With hybrid DFT (HSE06), we obtain for Sr2AuP (space group No. 166) a calculated bandgap of 0.9 eV. Calculations on B2 MnPd (space group Pm-3m) (+2% biaxial strain in the (110) plane) with DFT (r2SCAN) (remark: not the ground state) yield a calculated bandgap of 0.0 eV. Experiment gives unstrained MnPd (P4/mmm) a band gap of 0 eV (metallic, no gap). With DFT (r2SCAN), we obtain for CaTl2SiSe4 (space group No. 121) a calculated bandgap of 1.3 eV. Calculations on MnSiAl (space group No. 131) with hybrid DFT (HSE06) yield a calculated bandgap of 0.0 eV. With evGW@r2SCAN, we obtain for Sc2GaAlN4 (space group No. 10) a calculated bandgap of 2.7 eV. Calculations on 2H-SiC (space group No. 186) (sheared by +3.6% between the [11-20] and [1-100] axes) with DFT (r2SCAN) yield a calculated bandgap of 2.5 eV. As measured, unstrained SiC (P63mc) has a band gap of 3.33 eV (optical). Calculations on BeZnSeTe (space group No. 25) (+2.4% [001] uniaxial strain) with DFT (PBEsol) yield a calculated bandgap of 1.3 eV. Calculations on Li2CdZnP2 (space group No. 160) with rSCAN yield a calculated bandgap of 1.4 eV. Calculations on CsRb3Br8 (space group Cm) with DFT (r2SCAN) yield a calculated bandgap of 2.2 eV. Calculations on ScAgO2 (space group No. 194) (under an applied pressure of 12 GPa) with WC yield a calculated bandgap of 2.2 eV. In experiments on ScAgO2 (R-3m) at ambient pressure, the optical gap is 3.8 eV (powder, diffuse reflectance). Calculations on LaAgF4 (space group No. 123) with SOGGA11-X yield a calculated bandgap of 6.8 eV. Calculations on GeTiO4 (space group No. 20) with hybrid DFT (HSE06) yield a calculated bandgap of 6.1 eV. Calculations on Zr3Sc2Zn (space group No. 123) with vdW-DF-cx yield a calculated bandgap of 0.0 eV. With DFT-LDA, we obtain for La2NiZn (space group R3m) a calculated bandgap of 0.0 eV. Calculations on Ca2In2Se5 (space group No. 164) with GW (G0W0 from r2SCAN) yield a calculated bandgap of 1.4 eV. With r2SCAN+D4, we obtain for KSrTlCl6 (space group No. 149) a calculated bandgap of 2.9 eV.